Calculated properties

crystal & symmetry & system & method & remark & result & measured \\
\hline
S$_{4}$TiW & P$\bar{6}$m2, #187 & - & RPA@r2SCAN & doubtful: it includes the strain energy of another functional's geometry & formation energy from the elements -1.14 eV/atom & - \\
Cr$_{5}$Ir & P4/mmm, #123 & -1% biaxial strain in the (100) plane & DFT-PBEsol & - & average volume per atom 11.5 Å³/atom & - \\
LaLiS$_{2}$ & R$\bar{3}$m, #166 & - & MACE-MPA-0+D3(BJ) (machine-learned potential) & - & C$_{44}$ 23.77 GPa; ν (Hill average) 0.279; longitudinal sound velocity v$_{l}$ (polycrystalline) 4.426 km s⁻¹; transverse acoustic velocity v$_{T}$ in polycrystalline form 2.451 km s⁻¹; Debye characteristic temperature from elastic data 290.4 K & - \\
In$_{2}$N$_{2}$OSZn$_{2}$ & Pm, #6 & - & DFT-PBEsol & - & Hill shear modulus 37.02 GPa; Hill Young's modulus E$_{H}$ 99.77 GPa; ν (Hill average) 0.347; longitudinal sound velocity v$_{l}$ (polycrystalline) 5.217 km s⁻¹; transverse acoustic velocity v$_{T}$ in polycrystalline form 2.522 km s⁻¹; Debye characteristic temperature from elastic data 338.0 K & - \\
CsAuS & Cmcm & - & r2SCANh & - & calculated lowest direct band-gap energy E$_{dir}$ 2.925 eV & - \\
Ge$_{4}$Ir$_{3}$La$_{2}$Rh & P$\bar{4}$m2, #115 & at 5 GPa & DFT-PBEsol & - & R at 589 nm 50.14 %; real part of the complex refractive index at 589 nm 2.715; extinction coefficient at 589 nm 2.825; real part of the complex refractive index at 193 nm 2.098; extinction coefficient at 193 nm 2.127 & - \\
BaMgTe$_{2}$ & P4/mmm, #123 & - & PET-OMAD-S (machine-learned potential) & - & bulk modulus B$_{0}$ 39 GPa & - \\
Co$_{2}$NiSn & P4/mmm, #123 & on the lattice of Pd2NiSn & GAM & doubtful; without LO-TO splitting & ω$_{max}$(Γ) 208 cm-1 & - \\
rock-salt SnSb & Fm-3m & - & BEEF-vdW & - & transverse acoustic velocity v$_{T}$ in polycrystalline form 1.906 km s⁻¹; Debye characteristic temperature from elastic data 202.2 K & SnSb (rhombohedral, incommensurately modulated superlattice, R-3m): Debye temperature 208 K (calorimetric, specific heat) \\
BCCoSc & Pmc2$_{1}$, #26 & - & AM05 & doubtful: it includes the strain energy of another functional's geometry & formation energy from the elements -0.34 eV/atom & - \\
Al$_{3}$CoHfNi$_{2}$Zr$_{2}$ & Amm2, #38 & +2% biaxial strain in the (001) plane & r2SCAN+SOC & - & average volume per atom 16.0 Å³/atom & - \\
MgOPb$_{3}$ & Pm$\bar{3}$m, #221 & - & DFT-PBEsol & - & bulk modulus B$_{0}$ 56 GPa & - \\
AgNi$_{7}$ & Fm$\bar{3}$m, #225 & - & DFT-PBEsol & - & average volume per atom 11.2 Å³/atom & - \\
PdTe$_{5}$ & C2/m, #12 & +2% biaxial strain in the (001) plane, other dimensions held & v2-sregTM & - & calculated VBM–CBM gap 0.00 eV & - \\
vacancy-ordered double perovskite Cl$_{6}$Cs$_{2}$Sn & - & - & BLYP & - & Hill shear modulus 3.47 GPa; Hill Young's modulus E$_{H}$ 8.98 GPa; C$_{11}$ 10.96 GPa; C$_{12}$ 5.31 GPa; C$_{44}$ 3.99 GPa & - \\
CNS$_{2}$Y$_{4}$ & P2/m, #10 & +0.8% biaxial strain in the (001) plane & DFT-r2SCAN & - & average volume per atom 18.5 Å³/atom & - \\
anticotunnite Li$_{2}$O & - & -1.5% biaxial strain in the (100) plane & MN15 & - & calculated VBM–CBM gap 9.69 eV & unstrained Li2O (Fm-3m): band gap 8.0 eV (single crystal) \\
C$_{5}$MoSi$_{2}$Ta$_{2}$ & P3m1, #156 & - & SCAN+rVV10 & - & DOS within ~0.4 eV of E$_{F}$ 0.378 states/eV per atom & - \\
S$_{7}$SeW$_{3}$Zr & - & sheet & SCAN & doubtful & electron work function 5.96 eV & - \\
wolframite-type GaO$_{4}$Ta & - & -2% biaxial strain in the (010) plane & DFT-r2SCAN & - & average electron effective mass 0.93 m0 & - \\
CsCrSO$_6$ & No. 149 & in the CsMoSO$_6$ lattice & DFT (LDA) & - & net magnetization 0.11 μB/atom & - \\
WCl3Br & C2/m & at 1 GPa & vdW-DF-C09 & - & average volume per atom 22.2 Å³/atom & - \\
Ag$_{3}$HfPt$_{2}$Sc$_{2}$ & Amm2, #38 & - & DFT-r2SCAN & - & DOS within ~0.2 eV of E$_{F}$ 0.552 states/eV per atom & - \\
Gd$_{3}$O$_{3}$Sb & C2/m, #12 & at 10 GPa & DFT-PBEsol & not the ground state & average volume per atom 17.2 Å³/atom & Gd3O3Sb (C2/m) at ambient pressure: volume 19.30 Å³/atom (293 K, diffraction) \\
Cu$_{3}$LaO$_{12}$V$_{4}$ & C2/m, #12 & - & PBE+U & - & formation energy from the elements -2.20 eV/atom & - \\
Na$_{2}$Se$_{4}$SnZn & I$\bar{4}$2m, #121 & at 1 GPa & DFT-PBEsol & doubtful: two programs disagree under PBEsol & average electron effective mass 0.39 m0 & - \\
IrMoScTa & F$\bar{4}$3m, #216 & - & PET-OMat-S (machine-learned potential) & - & bulk modulus B$_{0}$ 196 GPa & - \\
Hf3S3Se2Te & P3m1 & - & rev-vdW-DF2 & - & average volume per atom 24.1 Å³/atom & - \\
Ba$_{3}$In$_{2}$O$_{5}$Se & P4/mmm, #123 & - & DFT (LDA) & doubtful: the gap is so narrow that the bands may be inverted & direction-averaged hole mass m$_{h}$ (harmonic mean) 0.617 m0 & - \\
CuMoTi$_{6}$ & Pmmm, #47 & - & EAM (force field) & doubtful: it relaxed to a cell whose proportions differ from the given one's by over 8% & Hill shear modulus 44.96 GPa; Hill Young's modulus E$_{H}$ 120.3 GPa; ν (Hill average) 0.338; longitudinal sound velocity v$_{l}$ (polycrystalline) 5.751 km s⁻¹; transverse acoustic velocity v$_{T}$ in polycrystalline form 2.848 km s⁻¹; Debye characteristic temperature from elastic data 372.1 K & - \\
C$_{2}$MnO$_{6}$Pb & R$\bar{3}$m, #166 & - & PBEsol+DMFT & - & calculated VBM–CBM gap 3.13 eV & - \\
PbSeTe$_{2}$Zn$_{2}$ & P3m1, #156 & at 2 GPa & DFT-r2SCAN & - & cell parameter a 4.228 angstrom; lattice parameter c 23.26 angstrom; theoretical density 6.199 g/cm³; avg. NN distance r$_{NN}$ 2.637 angstrom; average distance from the Zn site to its 4 nearest neighbors 2.570 angstrom & - \\